First-principles data

K$_{2}$Au$_{4}$AsP (Pc), superlattice, 2/2 stacking / PET-OMat-S (machine-learned potential) (remark: doubtful: it relaxed to a cell whose proportions differ from the given one's by over 8%) / mean atomic volume: 33.2 Å³/atom
Sn$_{2}$SeS (P$\bar{1}$), superlattice, 4/4 stacking / N12-SX / calculated electronic band gap: 0.74 eV
Ni$_{2}$AsSe$_{2}$, two-dimensional crystal, bilayer, 0° twist, Se atop Se / vdW-DF / work function φ: 5.31 eV
Cd$_{2}$In$_{2}$BiSbSe$_{2}$ (Pm), superlattice, 2/2 stacking / PBEsol / mean atomic volume: 32.0 Å³/atom
MnZnMo$_{2}$O$_{8}$ (P$\bar{1}$), superlattice, 2/2 stacking / r2SCAN / density: 5.494 g cm⁻³ / average nearest-neighbor distance: 1.863 Å / a: 4.716 Å / b lattice parameter: 5.738 Å / unit-cell parameter c: 9.832 Å / mean bond length at the Zn site for 6-fold coordination: 2.113 Å
VSeS (P3m1), 3 + 3 superlattice / r²SCAN+SOC / net magnetic moment μ: 0.32 μ_B/atom
δ′-dititanium nitride (I4$_{1}$/amd) / CHGNet 0.3.0 (machine-learned potential) / mean atomic volume: 12.5 Å³/atom [measured: volume 12.58 Å³/atom (diffraction)]
TaAl$_{2}$ (Pnma) / sX-LDA / calculated electronic band gap: 0.00 eV
Zr4CuZnGa2 (R-3m) / SevenNet-0 (machine-learned potential) / ΔE$_{f}$: -0.40 eV atom⁻¹
TaRh (Pmma) / PBEsol / ΔE$_{f}$: -0.45 eV atom⁻¹
Hf$_{2}$Ga (I4/mcm) / LAK / near-Fermi-level density of states (DOS, window half-width ≈ 0.4 eV): 0.851 states/eV per atom
ThPbS$_{3}$ (P2$_{1}$/m) / PBEsol / electron band mass: 1.33 m₀
Na$_{2}$SrCaSb$_{2}$ (P$\bar{4}$m2), superlattice, 4/4 stacking / r2SCAN (remark: doubtful) / electron band mass: 0.63 m₀
TiNiIn (P6$_{3}$/mmc) / LDA / calculated electronic band gap: 0.00 eV
AlSe (aluminium monoselenide) (Fm$\bar{3}$m) / LDA / mean atomic volume: 19.4 Å³/atom
Mg$_{4}$PdPtCu$_{6}$ (R$\bar{3}$m), superlattice, 1/1 stacking / EAM (force field) (remark: doubtful: it relaxed to a cell whose proportions differ from the given one's by over 8%) / C$_{44}$: 35.40 GPa / isotropic Poisson ratio (VRH): 0.347 / longitudinal sound velocity v$_{l}$ (polycrystalline): 4.704 km s⁻¹ / aggregate shear-wave velocity V$_{S}$: 2.279 km s⁻¹ / elastic Debye temperature θ$_{D}$: 305.0 K
InBr (indium monobromide) (Fm$\bar{3}$m) / PBEsol / hole effective mass (harmonic mean over directions): 0.219 m₀
InGaAl2Sb2As2 (P222), (2+2) SL / r2SCAN / mean bond length at the As site for 6-fold coordination: 2.833 Å
Cu$_{3}$Ru$_{3}$Ir$_{2}$ (P$\bar{6}$m2), superlattice, 1/1 stacking / PET-OMAD-S (machine-learned potential) / elastic Debye temperature θ$_{D}$: 368.0 K
NbS2 (P63/mmc) / HSE06+D3(BJ) / ΔE$_{f}$: -1.26 eV atom⁻¹ [measured: NbS2 (phase not stated): formation enthalpy -356 kJ/mol (298.15 K)]
Tl$_{2}$Al$_{2}$P$_{2}$SbAs (Pm), superlattice, 2/2 stacking / HSEsol / calculated electronic band gap: 0.00 eV
TiMoCN (P$\bar{3}$m1) / r²SCAN-L / calculated electronic band gap: 0.00 eV
NbAg (Cmme) / r2SCAN / near-Fermi-level density of states (DOS, window half-width ≈ 0.4 eV): 0.649 states/eV per atom
SnMoO$_{4}$ (I4$_{1}$md) / HSE06 / largest local magnetic moment (spin contribution): 1.773 Bohr magnetons